tetragonal InAgSe2, temperature: 300 by r²SCAN => lattice thermal conductivity in its best direction at 300 K by the Boltzmann equation in r2SCAN 0.84 W/(m K), mean lattice thermal conductivity with one isotope of each element at 300 K by the Boltzmann equation in r2SCAN 0.83 W/(m K), share of the heat-carrying phonons' scattering that is by four-phonon collisions at 300 K by the Boltzmann equation in r2SCAN 40.4 %, free path beyond which half of the heat is carried at 300 K by the Boltzmann equation in r2SCAN 23.8 nm, lattice thermal conductivity along a at 300 K by the Boltzmann equation in r2SCAN 0.82 W/(m K), lattice thermal conductivity along b at 300 K by the Boltzmann equation in r2SCAN 0.82 W/(m K) [observed: thermal conductivity 3 W/(m K) (chalcopyrite, 300 K)]
(C2H10N2)Br2 (space group No. 12) by r2SCAN+D4 => formation energy -0.40 eV per atom
Bi2CuSe3Cl (space group C2/m), temperature: 900, bands: hse06, carriers: electrons, doping: 19 by strained cells' levels (r2SCAN, without spin-orbit coupling) => electrons' deformation potential 2.3 eV
RuLiF6 (space group No. 148) by Boltzmann equation in the hybrid HSE06 => mean width of the phonons, as a share of their frequency, at 300 K by the Boltzmann equation in HSE06 18.00 %
ordered Sr0.75Ca0.25O (space group No. 221) by a model fitted to full electron-phonon transport (PBEsol, on bands fitted to HSE06's) => best power factor with electrons, as a mean over directions, by a model fitted to full matrix elements 4.1 μW/(cm K²)
CoMn3Si4 (space group No. 146), (01-12) face by r²SCAN => surface energy 1.78 J/m²
Nd3Pr2Se6 (space group No. 12) by rev-vdW-DF2 (remark: 4f moments left out) => net magnetic moment 0.00 μB per atom
Hg2PbO4 (space group No. 55) by HSE => net magnetic moment 0.00 μB per atom
YLuO3 (space group No. 194) by r²SCAN => net magnetic moment 0.00 μB per atom
Ca3Cu6Zn2 (space group Im-3m) by r²SCAN => density 5.49 g/cm³, energy above competing phases 34 meV/atom, cohesive energy 3.10 eV/atom, states at Fermi level 0.47 per eV per atom
Tl4AgTb5 (space group No. 123), (110) face by r²SCAN => surface energy 0.90 J/m²
Ta2Pd4O9 (space group No. 165), temperature: 300, grain: 20, mass of: Pd, mass: 58.7 by Boltzmann equation in r2SCAN+U, with Pd's mass set to 58.7 (remark: without scattering by spins) => mean lattice thermal conductivity at 300 K by the Boltzmann equation in r2SCAN+U, with one element's mass changed 6.12 W/(m K), lattice thermal conductivity in its best direction at 300 K by the Boltzmann equation in r2SCAN+U, with one element's mass changed 6.33 W/(m K), lattice thermal conductivity in its worst direction at 300 K by the Boltzmann equation in r2SCAN+U, with one element's mass changed 5.72 W/(m K), ratio of the best direction's lattice thermal conductivity to the worst's at 300 K by the Boltzmann equation in r2SCAN+U, with one element's mass changed 1.11, mean lattice thermal conductivity with one isotope of each element at 300 K by the Boltzmann equation in r2SCAN+U, with one element's mass changed 6.20 W/(m K), lattice thermal conductivity along a at 300 K by the Boltzmann equation in r2SCAN+U, with one element's mass changed 6.33 W/(m K)
Zn10Fe3 (space group No. 42) by r²SCAN => shear modulus 52 GPa, Young's modulus 135 GPa
D019 Al3Y, (0001) face by r²SCAN => work function 4.02 eV
In4NiPr (space group No. 63) by r²SCAN => resistivity at 300 K of a square wire 8 nm wide in r2SCAN, with any correction for spin-orbit coupling 36.2 μΩ cm, Drude lifetime of the electrons at 300 K 11.2 fs, phonon-limited resistivity at 77 K by Ziman's formula in r2SCAN, with any correction for spin-orbit coupling 5.25 μΩ cm, plasma energy in r2SCAN 4.13 eV, rise of the phonon-limited resistivity with temperature at 300 K in r2SCAN, with any correction for spin-orbit coupling 0.345 % per K, ratio of the highest to the lowest resistivity by direction in r2SCAN, with any correction for spin-orbit coupling 2.28
LuPrO3 perovskite by HSE (remark: 4f levels left out) => calculated band gap 6.22 eV
Ba3Si6O9N4 (space group P3) by r²SCAN => formation energy -2.64 eV per atom
CaNb2O4 (space group Pbcm), temperature: 300 by HSE => lattice thermal conductivity in its best direction at 300 K by the Boltzmann equation in HSE06 35.96 W/(m K), mean lattice thermal conductivity with one isotope of each element at 300 K by the Boltzmann equation in HSE06 26.95 W/(m K), share of the heat-carrying phonons' scattering that is by four-phonon collisions at 300 K by the Boltzmann equation in HSE06 3.0 %, free path beyond which half of the heat is carried at 300 K by the Boltzmann equation in HSE06 66.5 nm, lattice thermal conductivity along a at 300 K by the Boltzmann equation in HSE06 35.96 W/(m K), lattice thermal conductivity along b at 300 K by the Boltzmann equation in HSE06 11.34 W/(m K)
rhombohedral Sb2Te3 (space group R-3m) by optB86b-vdW => calculated band gap 0.00 eV [observed: band gap 0.28 eV]
Bi3Tb4 (space group No. 220) by r2SCAN+rVV10 => volume 29.3 Å³ per atom
Cu3Ta2O8 (space group P-1) by r²SCAN => volume 11.5 Å³ per atom
ordered GeSe0.875S0.125 (space group No. 2) by r2SCAN+D4 => density 5.12 g/cm³, energy above competing phases 20 meV/atom
Rh3Ca2Ge (space group No. 166) by r²SCAN => net magnetic moment 0.00 μB per atom
hexagonal Y2O2S (space group No. 164) by r²SCAN => lattice thermal conductivity along a at 300 K by the Boltzmann equation in r2SCAN 17.51 W/(m K), lattice thermal conductivity along b at 300 K by the Boltzmann equation in r2SCAN 17.51 W/(m K), lattice thermal conductivity along c at 300 K by the Boltzmann equation in r2SCAN 12.54 W/(m K), free path beyond which half of the heat is carried at 300 K by the Boltzmann equation in r2SCAN 57.1 nm, mean lattice thermal conductivity with one isotope of each element at 300 K by the Boltzmann equation in r2SCAN 15.91 W/(m K), share of the heat-carrying phonons' scattering that is by four-phonon collisions at 300 K by the Boltzmann equation in r2SCAN 3.5 %